Simulation summary

With DFT-PBE, we obtain for a nanosheet of MoSSe (uniaxially strained in-plane by +1.5%, normal to a shortest lattice vector, remaining dimensions unchanged) a mean electron effective mass of 0.49 m_e. With MACE-MPA-0+D3(BJ) (machine-learned potential), we obtain for In₂GaAlO₆ (indium gallium aluminum oxide) (space group P6̄m2) a volume of 11 Å³/atom. With DFT (LDA), we obtain for cubic Li₂S (remark: without LO-TO splitting) a highest zone-center phonon frequency of 400 cm-1. Experiment gives it a highest zone-centre phonon of 373 cm⁻¹ (powder, Raman spectroscopy). Calculations on Ni₆GaSi (nickel gallium silicide) (space group P4/mmm) (-1% [110] uniaxial strain) with SevenNet-l3i5 (machine-learned potential) yield an energy relative to the unstrained cell of 0.750 meV/atom and a uniaxial stress, positive in tension of -2.168 GPa. Calculations on GaAlN₂ (gallium aluminum nitride) (space group P3m1) with DFT-PBEsol yield a calculated band gap of 2.6 eV. With HSE06@PBE, we obtain for MgZn₃O₄ (magnesium zinc oxide) (space group Cm) (P3m1-type ordering) a calculated band gap of 3.1 eV. In the lab, MgZn3O4 (alloy, P63mc) shows a band gap of 3.83 eV (film, optical absorption). Calculations on CuPt-ordered Ga2PAs (space group R3m) (on the lattice of Al2PAs) with PET-OMAD-S+D3(BJ) (machine-learned potential) (remark: without LO-TO splitting) yield a highest zone-center phonon frequency of 353 cm-1. With HSE06@PBE, we obtain for SnMgO₂ (tin magnesium oxide) (space group P4mm) a calculated smallest direct gap of 2.793 eV. With GW (G0W0 from PBE), we obtain for zinc blende GaSb (-0.8% [001] uniaxial strain) a calculated band gap of 1.0 eV. Experiment gives unstrained GaSb (zincblende, F-43m) a band gap of 0.7 eV (300 K). Calculations on Pb2SSe (space group P-1) (P-1 order) with LAK (remark: doubtful: it includes the strain energy of another functional's geometry) yield an energy relative to the C2/m order of 1.718 meV/atom. With DFT-PBE, we obtain for wurtzite AlAs (space group P63mc) a lowest optical phonon at the zone centre (negative if imaginary) of 70.81 cm⁻¹ and a mean electronic relative permittivity of 9.488. Experiment gives AlAs (sphalerite, F-43m) an electronic permittivity of 8.16 (extrapolated to high frequency). With DFT-PBEsol, we obtain for cubic BiNa₃ a bulk modulus of 20 GPa.